When BaLaZnRuO6 in P1 is calculated with r²SCAN, the mean atomic volume is 13 Å3/atom.
When Ba$_{3}$Fe$_{3}$NbSi$_{2}$O$_{14}$ in No. 150 is calculated with r²SCAN+U (remark: the magnetic order is undecided), the maximum magnetic moment on an individual atom is 3.81 μ_B, the net magnetization is 0.17 T and the min(E$_{non}$-FM) − E$_{FM}$ is -21 meV per magnetic atom. Measurements on it find an ordered moment of 4.04 μB (for Fe, 1.5 K, neutron powder diffraction).
We ran HSE on ZrMo$_{2}$O$_{8}$ in No. 12 and found that its computed band gap is 4.5 eV.
When Li$_{\mathrm{Cd}}$ in ordered Mg$_{0.5}$Cd$_{0.5}$Te in No. 115 is calculated with the study of a defect in DD-RSH-CAM (with r²SCAN+rVV10's lattice and size correction), the donor level below the CBM (DD-RSH-CAM) is 2.39 eV, the DD-RSH-CAM acceptor transition level of the defect relative to the valence band maximum is 0.50 eV and the distance of the deepest charge transition level from the closer band edge, calculated with DD-RSH-CAM is 0.50 eV.
When C on N's site in Ge3N4 in P31c is calculated with r²SCAN, against HSE06's band edges, the donor level below the CBM is 2.19 eV, the depth of the defect's deepest level from the nearer band edge is 1.61 eV, the acceptor ionization energy is 2.27 eV, the defect capture barrier E$_{b}$ (classical) is 0.84 eV and the E$_{peak}$ of the acceptor emission is 1.55 eV.
When FeCo$_{3}$Ge(100) surface in No. 63 is calculated with r²SCAN, the surface formation energy is 2.0 J/m^2.
We ran r²SCAN on Mo in dilute solid solution in Hf$_{3}$Si$_{2}$ in No. 127 and found that its heat of solution of molybdenum on the hafnium sublattice is -0.46 eV, its ΔH$_{sol}$(Mo on Hf site) at saturation is 0.17 eV, its volume change per Mo atom substituting for Hf is -7.8 Å^3 and its Mo_Hf–vacancy binding energy is 0.14 eV.
We ran r²SCAN on the (101) surface of SrPdCu in Pnma and found that its electron work function is 2.4 eV.
When ScCoB$_{4}$ in No. 55 is calculated with r²SCAN, the computed band gap is 0.0 eV.
We ran r²SCAN+rVV10 on AgCu3Ga4Te8 in P1 and found that its density ρ is 5.99 g/cm^3, its energy relative to competing phases is 4 meV atom⁻¹ and its E$_{coh}$ is 3.29 eV per atom.
We ran DFT-LDA on F$_{\mathrm{i}}$ in Zr$_{3}$Al$_{3}$C$_{5}$ in No. 194 and found that its binding energy of a single interstitial F atom is 1.45 eV, its effective volume of one added fluorine atom is 7.2 Å^3 and its F-induced change in net cell magnetic moment (one atom added) is 0.00 μ_B.
We ran r²SCAN+rVV10 on Y$_{2}$CuGe$_{3}$ in No. 69 (remark: 76% if the elements aren't told apart) and found that its dominant facet family's share of the equilibrium crystal shape (ECS) area is 61 %.